Simulation summary

Within CHGNet 0.3.0 (machine-learned potential), cubic Hf3 O8 Sn1 [P$\bar{4}$3m, no. 215] is found to have an atomic volume of 11.3 Å³ per atom.
orthorhombic zinc monoantimonide was studied in r2SCAN+rVV10, where its atomic volume equals 24.0 Å³ per atom. Experiment gives it a volume of 24.41 Å³/atom (diffraction).
hexagonal ruthenium monosilicide (RuSi) [P6$_{3}$/mmc, no. 194] was studied in PBE, where its atomic volume equals 14.3 Å³ per atom.
Within PBE, RuNi2AgAl4 [R-3m] (+3.6% biaxial strain in the (0001) plane) is found to have an atomic volume of 14.2 Å³ per atom.
tetragonal Hf1 O8 Sn1 Zr2 [I$\bar{4}$, no. 82] was studied in PBEsol, where its atomic volume equals 11.1 Å³ per atom.
Within SevenNet-0 (machine-learned potential), monoclinic Ge4 Ir1 Ni2 Pd1 [Pm, no. 6] is found to have an atomic volume of 15.0 Å³ per atom.
Within PBE, orthorhombic Hf1 O4 W1 [Cmmm, no. 65] (-0.5% biaxial strain in the (001) plane) is found to have an atomic volume of 12.2 Å³ per atom.
Within SevenNet-0 (machine-learned potential), alpha-elemental tin is found to have an atomic volume of 36.6 Å³ per atom. Measurements on it find a volume of 34.19 Å³/atom (diffraction).
orthorhombic Bi1 O6 Pb2 Ta1 [Amm2, no. 38] (+3% biaxial strain in the (100) plane) was studied in PBEsol, where its atomic volume equals 17.3 Å³ per atom.
tetragonal Ag1 La1 Pb5 [P4/mmm, no. 123] (+1.5% biaxial strain in the (001) plane) was studied in PET-OMAD-S (machine-learned potential), where its atomic volume equals 29.2 Å³ per atom.
orthorhombic C1 Hf2 Mo2 N1 [Cmmm, no. 65] was studied in MACE-MPA-0 (machine-learned potential), where its atomic volume equals 14.2 Å³ per atom.
Within PBEsol, Ag2InSn [P4/mmm] (+3% biaxial strain in the (001) plane) is found to have an atomic volume of 20.8 Å³ per atom.
Within MEAM (force field), tetragonal Fe2 Mn1 Ni3 [P4/mmm, no. 123] is found to have an atomic volume of 11.6 Å³ per atom.
Within LDA, tetragonal ordered Hf$_{0.5}$Zr$_{0.5}$C [P4/mmm, no. 123] is found to have an atomic volume of 12.2 Å³ per atom.
Within GFN1-xTB (tight binding), orthorhombic ordered Zr$_{0.25}$Ti$_{0.75}$O$_{2}$ [Cmmm, no. 65] (-2.4% biaxial strain in the (010) plane) is found to have an atomic volume of 9.4 Å³ per atom.
rhombohedral germanium carbide (GeC) [R$\bar{3}$m, no. 166] (at 3 GPa) was studied in GFN1-xTB (tight binding) (remark: doubtful: it relaxed to a cell whose proportions differ from the given one's by over 8%), where its atomic volume equals 16.8 Å³ per atom.
Within PBE, monoclinic Mo3 N4 Nb1 [P2/m, no. 10] is found to have an atomic volume of 10.3 Å³ per atom.
orthorhombic Nb1 O8 Ta2 Ti1 [Immm, no. 71] (+2% uniaxial strain along [100]) was studied in PET-OMat-S (machine-learned potential), where its atomic volume equals 11.9 Å³ per atom.
Within PET-MAD-S 1.6 (machine-learned potential), rhombohedral ordered Si$_{0.5}$Ge$_{0.3}$Sn$_{0.2}$ [R3m, no. 160] (+1.2% uniaxial strain along [0001]) is found to have an atomic volume of 23.9 Å³ per atom.
monoclinic C2 S4 Zn1 [P2$_{1}$/c, no. 14] was studied in rev-vdW-DF2, where its atomic volume equals 18.4 Å³ per atom.
orthorhombic Ba1 O6 Pb1 Zr2 [Pmm2, no. 25] was studied in PBEsol, where its atomic volume equals 14.6 Å³ per atom.
Within PBEsol, orthorhombic Al2 As1 Ga1 Sb2 [Imm2, no. 44] (at 1.5 GPa) is found to have an atomic volume of 26.3 Å³ per atom.
Within GFN1-xTB (tight binding), monoclinic B4 Ga1 P5 [Cm, no. 8] is found to have an atomic volume of 13.8 Å³ per atom.
orthorhombic palladium disulfide (PdS$_{2}$) [Pbca, no. 61] (-0.8% biaxial strain in the (001) plane) was studied in vdW-DF-C09 (remark: doubtful: it relaxed to a cell whose proportions differ from the given one's by over 8%), where its atomic volume equals 17.5 Å³ per atom. In the lab, unstrained PdS2 (Pbca) shows a volume of 18.99 Å³/atom (diffraction).
Within SevenNet-l3i5 (machine-learned potential), tetragonal Ba2 O6 Pb1 Ti1 [P4/mmm, no. 123] is found to have an atomic volume of 14.8 Å³ per atom.
Within r2SCAN, rhombohedral N5 Ti4 V1 [R$\bar{3}$m, no. 166] (+2.25% biaxial strain in the (11-20) plane) is found to have an atomic volume of 9.6 Å³ per atom.
Within PBEsol, rhombohedral manganese monosulfide (MnS) [R$\bar{3}$m, no. 166] (+3.6% biaxial strain in the (0001) plane) is found to have an atomic volume of 16.6 Å³ per atom. In experiments on unstrained MnS (F-43m), the volume is 21.95 Å³/atom (diffraction).
Within SevenNet-l3i5 (machine-learned potential), rutile niobium(IV) oxide [P4$_{2}$/mnm, no. 136] is found to have an atomic volume of 12.2 Å³ per atom. In the lab, NbO2 (I41/a) shows a volume of 11.59 Å³/atom (diffraction).
rock-salt PbTe [Fm-3m] was studied in PBEsol, where its atomic volume equals 33.2 Å³ per atom. In experiments on PbTe (Fm-3m), the volume is 33.61 Å³/atom (298 K, diffraction).
La2Ru6SiGe3 [P-6m2] was studied in PET-MAD-S 1.6 (machine-learned potential), where its atomic volume equals 17.3 Å³ per atom.
Au3In2 [P-3m1] was studied in MACE-MPA-0 (machine-learned potential), where its atomic volume equals 22.1 Å³ per atom.
tetragonal Co2 Fe2 Ni1 Pt1 [P4mm, no. 99] was studied in PBE, where its atomic volume equals 12.1 Å³ per atom.